Calculated properties

DFT (r2SCAN) gives Rb2PtS2 (space group Immm) (-2.4% uniaxial strain along [100]) a me* of 0.71 m_0.
SevenNet-l3i5 (machine-learned potential) predicts that tetragonal HfO8Si2Sr2 (space group P4bm) has a lowest ω_opt(Γ) (< 0 if imaginary) of -50.22 cm-1.
PET-OMat-S (machine-learned potential) predicts that MnNiAl (space group P63/mmc) (+1% uniaxial strain along [1-100]) has a volume per atom of 12.6 Å^3/atom.
DFT (PBE) predicts that GeSiO4 (space group Cmmm) (at 8 GPa) has a volume per atom of 8.6 Å^3/atom.
DFT (PBE) gives orthorhombic BaO6SrZr2 (space group Imm2) (under uniaxial strain of +2.4% in the [001] direction, other dimensions fixed) a strain energy per atom of 6.856 meV atom⁻¹ and a uniaxial stress σ (positive in tension) of 6.253 GPa.
DFT (LDA) predicts that hexagonal ordered FeS0.5Se0.5 (space group P-6m2) (under 4 GPa pressure) has an electronic DOS in a window of about ±0.2 eV centered on the Fermi energy of 0.929 states/eV per atom and an average band velocity magnitude at EF of 2.718 10⁵ m/s.
Stillinger-Weber (force field) gives trigonal ordered Cd0.8Hg0.2Se (space group P3m1) (ordered, space group P3m1, 10% unlike pairs) a relative energy taking the P3m1 atomic ordering with 20% unlike-species pairs as zero of -0.003 meV atom⁻¹.
DFT (PBEsol) predicts that tetragonal ordered W0.5Mo0.5O3 (space group P4/mmm) (under 7.5 GPa pressure) has a volume per atom of 13.3 Å^3/atom.
r2SCAN+rVV10 gives trigonal GaIn3SSe3 (space group P3m1) a lowest ω_opt(Γ) (< 0 if imaginary) of 23.15 cm-1.
MACE-MPA-0 (machine-learned potential) gives rhombohedral CCrNbSi (space group R3m) (under 4.5 GPa pressure) a volume per atom of 12.1 Å^3/atom.
DFT (PBEsol) gives β-trisilicon tetranitride (space group P63/m) (biaxial ε∥ = +3.6%, (0001) plane) (remark: without LO-TO splitting) a highest Γ-point phonon frequency of 973 cm-1. Measurements on unstrained Si3N4 (beta, P63/m) find a highest zone-centre phonon of 1045 cm⁻¹ (ceramic, 300 K, micro-Raman).
hybrid DFT (HSE06) gives tetragonal BCo6NZn2 (space group P4/mmm) a calculated Eg of 0.00 eV.